DFT results

According to DFT (r2SCAN), tetragonal La3ZrPd12 (No. 123) has a net spin moment of 0.00 μB/atom.
At the r2SCAN+rVV10 level, tetragonal CdZnGe2P4 (No. 82) shows a calculated electronic band gap of 1.37 eV.
According to r2SCAN+U, Ba3SrMo4O16 (P-4) has a shear modulus μ of 28 GPa and a modulus of elasticity in tension of 73 GPa.
According to linear response in r2SCAN, trigonal Rh2Ag (No. 164) has an EPC constant λ of 0.33.
At the DFT (r2SCAN) level, Sc3ZrN3 (C2/m) shows a density of 4.73 g/cm3, an E_compound − E_competing phases of 52 meV/atom, a cohesive energy (E_coh) of 6.42 eV atom⁻¹ and a total density of states (TDOS) at EF of 0.42 per eV per atom.
At the evGW0 from r2SCAN level, rhombohedral KBO2 (No. 167) shows an evGW0 direct band gap of 8.16 eV.
At the the Boltzmann equation for a metal (on r2SCAN's electron-phonon coupling, with PBEsol's spin-orbit correction) level, rhombohedral Zr4PbC3 (No. 166) shows a r2SCAN electron mean free path at 300 K, including any spin-orbit correction of 6.7 nm, a resistivity due to electron-phonon scattering at 300 K of 28.25 uOhm cm, a ρ(300 K) for 8 nm × 8 nm wire (r2SCAN, SOC-corrected where applicable) of 37.2 uOhm cm, a Drude momentum relaxation time of electrons at 300 K in r2SCAN, with any spin-orbit coupling correction included of 11.0 fs, a ρ_max/ρ_min over directions (r2SCAN, SOC-corrected where applicable) of 2.51 and a minimum over directions of the phonon-limited resistivity ρ at 300 K (r2SCAN, with SOC correction if any) of 22.58 uOhm cm.
At the r2SCAN+rVV10 level, rhombohedral Bi3Te2Se2 (No. 166) shows a density of 7.78 g/cm3, an E_compound − E_competing phases of 65 meV/atom, a cohesive energy (E_coh) of 2.84 eV atom⁻¹ and a total density of states (TDOS) at EF of 0.375 per eV per atom.
At the hybrid DFT (HSE06) level, orthorhombic InGaTe (No. 74) shows a formation energy per atom of -0.21 eV atom⁻¹.
According to hybrid DFT (HSE06), monoclinic Ba2(CN2)Br2 (No. 12) has a calculated direct gap Eg^dir of 5.25 eV.
At the HSE06, with r2SCAN's spin-orbit correction level, BiScO4 (P2/c) shows a calculated photodiode band gap of 2.60 eV.
According to r2SCAN+U, PbVO3 (P4mm) has a minimum optical vibrational frequency of 131 cm-1.
At the DFT (r2SCAN) level, orthorhombic Zr4GaC2 (No. 63) shows a ratio of the second-largest to the largest principal plasma energy of 0.69, an α_sol (flat surface) of 52 %, a visible light transmission (VLT) at 10 nm film thickness of 31 %, a LSPR quality factor −ε′/ε″ (λ = 633 nm) of 0.00, a R at 633 nm of 43 % and a ΔR between polarizations at 633 nm of 8 points.
At the PBE0 level, monoclinic Na2MgHf(PO4)2(SO4) (No. 9) shows a low-frequency dielectric constant of 8.5.
At the DFT-PBEsol level, Y4Pd3Ga16 (P4/mmm) shows a formation energy per atom of -0.62 eV atom⁻¹.
According to DFT (r2SCAN), monoclinic ZnSnNb2O8 (No. 15) has a density of 6.02 g/cm3, an E_compound − E_competing phases of 7 meV/atom and a cohesive energy (E_coh) of 5.81 eV atom⁻¹.
According to r2SCAN's bands fitted to HSE06's (with spin-orbit coupling), LiZnPS4 (I-4) has an energy gap Eg of the band structure used, at the HSE06+SOC level of 3.80 eV.
At the DFT (r2SCAN) level, Ni6Si2B (P-62m) shows a calculated electronic band gap of 0.00 eV.
According to DFT (r2SCAN), rhombohedral Bi3Cu2Sb3O14 (No. 166) has a mean atomic volume of 12.7 A^3/atom.
According to DFT (r2SCAN), a monoclinic Ga2AlAsSe3(001) slab (No. 8) (remark: may be polar) has a surface energy σ of 0.55 J/m2.
According to DFT (r2SCAN), cubic V6CrGe (No. 200) has a maximum atomic magnetic moment μ_max of 1.86 Bohr magnetons, a saturation magnetic polarisation Js of 0.01 T, a magnitude of the spin polarization at the Fermi level of 22 % and a magnetic energy difference ΔE = E_other − EFM (lowest-energy other order) of 95 meV per magnetic atom.
At the DFT (r2SCAN) level, Mg2OSe (Pmmn) shows a lattice contribution to the thermal conductivity along a at 300 K (Boltzmann transport, r2SCAN functional) of 6.46 W m⁻¹ K⁻¹, a κ_lat,b (300 K, BTE, r2SCAN) of 11.10 W m⁻¹ K⁻¹, a lattice contribution to the c-axis thermal conductivity at 300 K from Boltzmann transport theory at the r2SCAN level of 5.61 W m⁻¹ K⁻¹, a r2SCAN BTE mean free path Λ50 at 50% thermal conductivity accumulation at 300 K of 15.1 nm, an isotropic average of the lattice thermal conductivity tensor at 300 K without isotopic disorder (phonon Boltzmann equation, r2SCAN meta-GGA) of 7.96 W m⁻¹ K⁻¹ and a proportion of heat-carrying phonon scattering due to four-phonon interactions in an r2SCAN BTE calculation at 300 K of 8.5 %.
At the derived from displacements and Berry phases for the dielectric response (r2SCAN+U) level, tetragonal CrTiSbO6 (No. 113) shows a lowest polar transverse optical phonon frequency ωTO of 116 cm-1.
At the DFT (r2SCAN) level, HgCd3Te4 (P-43m) shows a mean atomic volume of 35.3 A^3/atom.
According to HSE06+D3, orthorhombic Na2PdO2 (No. 36) has a frequency of the highest optical mode at Γ calculated with the HSE06 hybrid functional, neglecting LO–TO splitting of 584 cm-1, an absolute Raman efficiency of the dominant line above 50 cm⁻¹ at the HSE06 level of 72.1 10⁻⁹ per cm and steradian, an area of the most intense Raman band as a percentage of the total spectral area (HSE06) of 26 %, a HSE06 Raman efficiency summed over all non-longitudinal modes above 50 cm⁻¹ of 282.7 10⁻⁹ per cm and steradian and an ω of the strongest Raman mode in HSE06 of 566 cm-1.
At the derived from AMSET without the carriers' screening of phonons (r2SCAN's bands fitted to HSE06's, with spin-orbit coupling), and from the phonons' Boltzmann equation (r2SCAN+rVV10) level, Al2TeSe2 (I41md) shows a peak p-type ZT at 900 K with the lattice thermal conductivity scaled from 300 K of 0.194.
At the DFT (r2SCAN) level, a CrB-type YGe(101) slab shows a vacuum work function of 3.66 eV.
At the DFT (r2SCAN) level, hexagonal LuCo3Be2 (No. 191) shows a density of 8.45 g/cm3, an E_compound − E_competing phases of -4 meV/atom, a cohesive energy (E_coh) of 4.58 eV atom⁻¹ and a total density of states (TDOS) at EF of 0.42 per eV per atom.
At the DFT (r2SCAN) level, orthorhombic MgNiGe (No. 62) shows a calculated electronic band gap of 0.00 eV.
In experiments on BiCuOSe (P4/nmm), the band gap is 0.8 eV (tetragonal ZrCuSiAs type, powder, 300 K, UV-Vis diffuse reflectance). According to hybrid DFT (HSE06), tetragonal BiCuOSe (No. 129) has a calculated direct gap Eg^dir of 1.23 eV and a calculated Eg^SOC of 0.72 eV.
At the ensemble Monte Carlo (on r2SCAN's valleys corrected by HSE06) level, tetragonal AgZn2GaSe4 (No. 121) shows a mean electron velocity over the first 50 nm of travel (E = 100 kV/cm) of 3.72 10⁷ cm/s and an electron vd (100 kV/cm) of 0.69 10⁷ cm/s.
At the r2SCAN+U level, triclinic Mn3Fe4V6O24 (No. 2) (remark: without scattering by spins) shows a BTE-calculated LTC along the a axis at 300 K using r2SCAN+U of 1.68 W m⁻¹ K⁻¹, a b-axis κL at 300 K from the phonon BTE with r2SCAN+U of 1.98 W m⁻¹ K⁻¹, a phonon thermal conductivity in the c direction at 300 K from the BTE with r2SCAN+U force constants of 1.67 W m⁻¹ K⁻¹, a largest principal value of the r2SCAN+U BTE lattice thermal conductivity tensor at 300 K of 1.98 W m⁻¹ K⁻¹ and a r2SCAN+U BTE mean phonon thermal conductivity at 300 K neglecting phonon-isotope scattering of 1.73 W m⁻¹ K⁻¹.